PET-MAD-S 1.6 (machine-learned potential) run on TaMoSi2C4 (P3m1), P3m1 order with 30% unlike pairs finished: energy relative to the P3m1 order with 20% unlike pairs = 58.13 meV/atom
PET-OMat-S (machine-learned potential) run on In9GaPb2 (P4/mmm), +1.5% biaxial strain in the (010) plane, other dimensions held finished: energy relative to the unstrained cell = 2.428 meV/atom, mean in-plane stress, positive in tension = 0.904 GPa
PET-OMat-S (machine-learned potential) run on CsCl-type scandium arsenide finished: volume = 19.6 Å³/atom [observed: ScAs (Fm-3m): volume 20.39 Å³/atom (diffraction)]
r²SCAN run on CuFeTi2 (P4/mmm, No. 123) finished: volume = 13.5 Å³/atom
PET-OMat-S (machine-learned potential) run on In2Au2Fe (P-3m1, No. 164) finished: shear modulus (Hill average) = 9.92 GPa, Young's modulus (Hill average) = 28.55 GPa, elastic constant C11 = 104.9 GPa, elastic constant C12 = 79.28 GPa, elastic constant C13 = 55.31 GPa, elastic constant C33 = 108.6 GPa
PBEsol run on Pb7Se3Te4 (R-3m, No. 166), -0.8% uniaxial strain along [0001] (remark: doubtful) finished: electron effective mass = 0.12 m_e
PET-OMAD-S (machine-learned potential) run on PtHfCa4O8 (P2/m, No. 10), -4.5% biaxial strain in the (010) plane finished: volume = 11.8 Å³/atom
SevenNet-0 (machine-learned potential) run on FeCu2Ga (Fm-3m), at 6 GPa finished: volume = 12.0 Å³/atom
HSE06+D3 run on C6H16O14 (P-1, No. 2), at 2 GPa finished: volume = 6.8 Å³/atom [observed: C6H16O14 (P-1) at ambient pressure: volume 7.50 Å³/atom (295 K, diffraction)]
r²SCAN run on Mg2K3F7 (I4/mmm, No. 139), -3% biaxial strain in the (001) plane finished: volume = 13.2 Å³/atom
HSE06 run on NiPt2Rh3 (P3m1, No. 156) (remark: not the ground state; doubtful) finished: volume = 14.2 Å³/atom
MS2 run on SrC6 (Pm-3m) finished: volume = 10.6 Å³/atom
MACE-MPA-0 (machine-learned potential) run on NbTaSr2N2O4 (P4cc, No. 103) finished: shear modulus (Hill average) = 87.68 GPa, Young's modulus (Hill average) = 218.4 GPa, highest zone-centre vibration of the computed cell = 919.7 cm⁻¹, energy relative to the I4 order = -2.813 meV/atom, Poisson's ratio (Hill average) = 0.245, longitudinal speed of sound in a polycrystal = 6.274 km/s
PBEsol run on AuWZr2 (P4/mmm, No. 123) finished: elastic Debye temperature = 250.8 K
r²SCAN run on PtNb2Zr (Ama2, No. 40), at 6 GPa finished: volume = 17.6 Å³/atom
PET-OMat-S (machine-learned potential) run on D03-ordered triiron aluminide, +2% biaxial strain in the (111) plane finished: volume = 12.1 Å³/atom
HSE06+D3(BJ) run on C2ZnN2Se2 (P21/c, No. 14) finished: hole mass (harmonic mean over directions) = 1.601 m_e
WC run on rock-salt PbSe (Fm-3m), at 2 GPa (remark: doubtful: the gap is so narrow that the bands may be crossed or inverted) finished: calculated smallest direct gap = 0.057 eV [observed: PbSe (rocksalt, Fm-3m) at ambient pressure: smallest direct gap 0.29 eV (300 K)]
r²SCAN run on SrHOBr (C2/m, No. 12) finished: bulk modulus = 29 GPa
PBEsol run on Ga2PtSrSi (I4mm, No. 107), at 5 GPa finished: density of states within about 0.2 eV of the Fermi level = 0.382 states/eV per atom
HSE06 run on Nb2Mg4O9 (P63/m, No. 176) finished: lattice constant a = 5.208 Å, lattice constant c = 14.08 Å, density = 4.290 g/cm³, mean distance to the nearest neighbour = 1.925 Å
WC run on Co3Pu (R-3m, No. 166) (remark: doubtful) finished: density of states within about 0.4 eV of the Fermi level = 2.006 states/eV per atom, spin polarisation near the Fermi level = 70.45 %, largest spin moment on one atom = 4.664 μB
LDA (VWN) run on AlRu3Co4 (Cm, No. 8) finished: density of states within about 0.2 eV of the Fermi level = 1.198 states/eV per atom, spin polarisation near the Fermi level = -18.19 %, largest spin moment on one atom = 1.399 μB
PBEsol run on FeMgLiO3 (Imm2, No. 44), +1.5% uniaxial strain along [001] (remark: doubtful: it relaxed to a cell whose proportions differ from the given one's by over 8%) finished: electron effective mass = 2.85 m_e
PET-OMat-S (machine-learned potential) run on ZrAg4Te4 (I-42m, No. 121) finished: shear modulus (Hill average) = 14.03 GPa, Young's modulus (Hill average) = 36.93 GPa, elastic constant C11 = 48.99 GPa, elastic constant C12 = 23.30 GPa, elastic constant C13 = 26.81 GPa, elastic constant C33 = 50.27 GPa
r²SCAN run on Ga8As3Sb5 (P3m1, No. 156) finished: formation energy = -0.27 eV/atom
LDA run on MgAgAs-type PtTiGe, +2.4% biaxial strain in the (110) plane, other dimensions held finished: calculated smallest direct gap = 1.540 eV
M11 run on ScGe2SbTe5 (P3m1) finished: calculated smallest direct gap = 3.833 eV
HSE06 run on In3GaAl4SbAs7 (Pm), +3.6% biaxial strain in the (100) plane finished: calculated smallest direct gap = 0.620 eV, energy relative to the unstrained cell = 22.60 meV/atom, mean in-plane stress, positive in tension = 3.848 GPa
HSE06 run on alpha-NiMoO4 (C2/m), +2.4% biaxial strain in the (001) plane, other dimensions held finished: calculated band gap = 4.28 eV [observed: unstrained NiMoO4 (C2/m): band gap 2.2 eV]
HSE06 run on Al2Zn3S5Se (R3, No. 146), +3% biaxial strain in the (0001) plane finished: volume = 22.5 Å³/atom
PET-MAD-S 1.6 (machine-learned potential) run on CuAl2S3I (Cm), +3% uniaxial strain along [100] finished: energy relative to the unstrained cell = 4.695 meV/atom, uniaxial stress, positive in tension = 2.254 GPa